DFT results

Task: estimate the PBEsol result for Ba2AsTaO6 (P4/mmm) (in the unit cell of Ba2SbTaO6).
Answer: density of states within about 0.2 eV of the Fermi energy 0.048 states/eV per atom

Task: estimate the WC result for CdW6SiSe6 (P-6).
Answer: ΔEf -0.05 eV/atom

Task: estimate the PBE result for PdMo2Ru (P4/mmm).
Answer: density of states within about 0.4 eV of the Fermi energy 1.016 states/eV per atom

Task: estimate the SevenNet-0 (machine-learned potential) result for ordered Ge0.5Si0.5O2 (P63) (P3 chemical order, 100% hetero-pairs).
Answer: ΔE vs. P321 order 8.614 meV/atom

Task: estimate the PET-OMat-S (machine-learned potential) result for NdSmLi2 (Fm-3m).
Answer: G_Hill 9.25 GPa, polycrystalline Young's modulus (Hill) 24.82 GPa, second-order elastic constant C11 28.63 GPa, second-order elastic constant C12 24.91 GPa, second-order elastic constant C44 22.69 GPa and Poisson's ratio νH in the Hill approximation 0.342

Q: What does r2SCAN give for cubic barium titanium oxide (+1% strain applied along the [110] axis)?
A: The D_calc is 6.043 g/cc, the average nearest-neighbor distance is 2.163 Å, the minimum distance from Ti to its nearest neighbors is 1.991 Å, the longest Ti–X distance (X = first-shell neighbor) is 2.006 Å and the average Poisson strain is -0.217 %.
Experimentally, unstrained BaTiO3 (cubic perovskite, Pm-3m) has a density of 6 g/cm³ (approximate).

Q: What does HSE06 give for a sheet of CrNbSe4 (-1.2% biaxial strain in its plane) (remark: doubtful: the run may have ended in a false, metastable or unconverged electronic or spin state)?
A: The magnetic moment per atom is 0.48 μB per atom.

Task: estimate the PBE0@PBE result for Ca2K2Cl5Br (Cmmm).
Answer: calculated band gap 6.49 eV

Q: What does PBE+U give for Co3BiLi4O8 (C2/m)?
A: The ΔEf is -1.68 eV/atom.

Q: What does optB88-vdW give for ordered Mg0.25Zn0.75O (P3m1) (biaxially strained by +1% in the (0001) plane, cell otherwise fixed)?
A: The calculated Eg^dir is 1.152 eV.
Experimentally, Mg0.25Zn0.75O (alloy, wurtzite, P63mc) has a band gap of 3.8 eV (film, 300 K, optical absorption).

Q: What does EAM (force field) give for Cu5Pt (C2/m)?
A: The minimum optical phonon frequency ω_min at the Γ point (imaginary modes negative) is 74.40 cm⁻¹.

Task: estimate the MACE-MPA-0 (machine-learned potential) result for WTiCAl (R3m).
Answer: volume per atom 13.7 Å³/atom